Am (Fm-3m): theory against experiment

Volume
- calculated, r2SCAN meta-GGA: 33.74 Å³/atom
- measured: 29.30 Å³/atom (diffraction)

Density
- calculated, r2SCAN meta-GGA: 11.96 g/cm³
- measured: 13.65 g/cm³ (β, 293 K)

Band gap
- calculated, r2SCAN meta-GGA: 0.00 eV
- measured: 0 eV (fcc, a metal, no gap)